According to DFT-PBEsol, the Ru-Al compound RuAl₂ in Fddd, #70 has a volume per atom of 14 Å³/atom.
According to DFT-PBEsol, Sr2ScTiO6 in Fm-3m has a volume per atom of 13 Å³/atom.
According to DFT-r2SCAN, Ti2NbRu3 in P4/mmm has a volume per atom of 15 Å³/atom.
At the DFT-HSE06 level, Br₃Ca₂Cl₄Cs₄I in Amm2, #38 shows a volume per atom of 40 Å³/atom.
At the DFT-PBEsol level, Cd₂Cs₂OSe₂ in C2/m, #12 shows a volume per atom of 29 Å³/atom.
At the DFT-r2SCAN level, CN₄OZr₆ in C2, #5 shows a volume per atom of 12 Å³/atom.
According to DFT-r2SCAN, the Fe-Pd-Pt compound Fe₄Pd₂Pt₃ in Fmm2, #42 has a volume per atom of 14 Å³/atom.
At the SCAN+rVV10 level, Pd6AgAlGa in Fmm2 shows a volume per atom of 15 Å³/atom.
At the PET-OMat-S+D3(BJ) (machine-learned potential) level, AsLiSSe in Cm, #8 shows a volume per atom of 19 Å³/atom.
According to DFT-r2SCAN, the strontium gold phosphide SrAuP in I4₁md, #109 has a volume per atom of 23 Å³/atom.
At the r²SCAN+D3(BJ) level, Hf₅S₇Se₃ in Cm, #8 shows a volume per atom of 23 Å³/atom.
In experiments on CuFeS2 (I-42d), the volume is 18.22 Å³/atom (diffraction). At the DFT-r2SCAN level, chalcopyrite (copper iron sulfide) (remark: not the ground state; doubtful) shows a volume per atom of 16 Å³/atom.